First-principles data

Within DFT (r2SCAN), Er1 Mg2 (space group I41/amd) is found to have a volume of 25.9 Å^3/atom. Measurements on Er1 Mg2 (P63/mmc) find a volume of 25.20 Å³/atom (diffraction). Within PET-OMat-S (machine-learned potential), CaZnGa3 (space group I-4m2) is found to have a volume of 20.0 Å^3/atom. ordered PbSe0.5Te0.5 (space group P4/nmm) was studied in DFT-LDA, where its volume equals 30.5 Å^3/atom. Within DFT-LDA, ordered Mg0.5Hg0.5SnAs2 (space group I-4) is found to have a volume of 27.0 Å^3/atom. Cu1 Sn1 Ta1 (space group P63/mmc) was studied in hybrid DFT (HSE06), where its volume equals 16.9 Å^3/atom. Within HSE12, ordered Hf1.5Ti0.5Zr2N (space group Fmmm) is found to have a volume of 18.0 Å^3/atom. Within PET-MAD-S 1.6 (machine-learned potential), α-silver gallium oxide (space group R-3m) is found to have a volume of 12.0 Å^3/atom. Measurements on AgGaO2 (Pna21) find a volume of 13.59 Å³/atom (293 K, diffraction). Pb3SnS2Se2 (space group Cmmm) (at 2 GPa) was studied in DFT-LDA, where its volume equals 24.9 Å^3/atom. Cr2 Tl1 (space group I4/mmm) was studied in GAM, where its volume equals 15.2 Å^3/atom. KNbO3 (space group Amm2) was studied in PET-OMat-S+D3(BJ) (machine-learned potential), where its volume equals 13.4 Å^3/atom. As measured, it has a volume of 12.94 Å³/atom (diffraction). Within rVV10, Al1 Cd1 Cl4 (space group P-1) is found to have a volume of 27.0 Å^3/atom. Within PET-OMat-S+D3(BJ) (machine-learned potential), As1 N1 O1 (space group P32) is found to have a volume of 13.1 Å^3/atom. La1 Sc1 Zn2 (space group P4/mmm) was studied in hybrid DFT (HSE06), where its volume equals 22.7 Å^3/atom. O6 Sc3 Y1 (space group R-3) was studied in DFT (PBEsol), where its volume equals 13.0 Å^3/atom. Within DFT (PBEsol), P1 Sc1 Ti1 (space group P4/nmm) is found to have a volume of 16.1 Å^3/atom. MoAu5 (space group C2/m) was studied in DFT (PBEsol), where its volume equals 16.7 Å^3/atom. In1 O4 W1 (space group Cmmm) (ε_biax = +3% in the (001) plane) was studied in hybrid DFT (HSE06), where its volume equals 12.4 Å^3/atom. Ag1 Au1 Rb2 Te2 (space group P-6m2) was studied in DFT (PBEsol), where its volume equals 33.1 Å^3/atom. Within PET-OMat-S (machine-learned potential), Hg2 Se1 Te2 Zn1 (space group Imm2) is found to have a volume of 32.2 Å^3/atom. ordered YTe0.5Se0.5 (space group R3m) (+0.75% strain applied along the [11-20] axis) was studied in hybrid DFT (HSE06), where its volume equals 26.3 Å^3/atom. Within DFT (PBEsol), Ge1 K2 S3 Se1 Th1 (space group Pm) is found to have a volume of 26.7 Å^3/atom. Mg1 O1 Sc2 (space group R-3m) was studied in DFT (r2SCAN), where its volume equals 17.2 Å^3/atom. Au1 In1 Mg1 (space group F-43m) was studied in hybrid DFT (HSE06), where its volume equals 22.6 Å^3/atom. Within DFT (r2SCAN), Ba1 F6 Pb2 (space group Immm) is found to have a volume of 18.1 Å^3/atom. AlB4N5 (space group Imm2) (at 3 GPa) was studied in PET-OMat-S (machine-learned potential), where its volume equals 6.7 Å^3/atom. MgCu2GeTe4 (space group I-42m) was studied in DFT (r2SCAN), where its volume equals 28.4 Å^3/atom. β-vanadium(V) oxide was studied in rVV10, where its volume equals 11.6 Å^3/atom. Experimentally, V2O5 (Pmmn) has a volume of 12.65 Å³/atom (diffraction). C3 Cr4 N1 Ti4 (space group I4mm) was studied in BEEF-vdW, where its volume equals 10.8 Å^3/atom. CrB-type tungsten monoboride was studied in optB88-vdW, where its volume equals 10.5 Å^3/atom. As measured, WB (I41/amd) has a volume of 10.27 Å³/atom (diffraction). Within DFT (r2SCAN), SrCa2Al (space group P4mm) is found to have a volume of 36.9 Å^3/atom. Within BLYP+D3(BJ), CFC-13 (CClF3) (space group Cmc21) (external pressure of 6 GPa) is found to have a volume of 12.3 Å^3/atom. Within PET-OMat-S (machine-learned potential), N4 Nb1 Ti1 V2 (space group P3m1) is found to have a volume of 11.2 Å^3/atom.